First-principles data

GW (G0W0 from PBE) predicts that cubic BAs has a calculated band gap of 1.68 eV. As measured, it has a band gap of 1.82 eV (cubic (zinc blende), single crystal, 300 K, UV-visible absorption).

DFT (PBE) gives Zr$_3$Mn$_3$Sn$_2$ (P$\bar{6}$m2) an electronic density of states near the Fermi level (within about 0.2 eV) of 0.959 states/eV per atom, a spin polarization near E$_F$ of -12.63 % and a maximum local spin moment of 3.202 μ_B.

r2SCAN meta-GGA predicts that LuIn2Ga (P4/mmm) has an electronic density of states near the Fermi level (within about 0.2 eV) of 0.381 states/eV per atom and an average Fermi velocity of 7.666 10⁵ m/s.

DFT (PBE) predicts that Ti$_4$CoNi$_3$Si$_4$ (Pm) (-1% equibiaxial strain in (001)) has an atomic volume of 13.0 A^3/atom.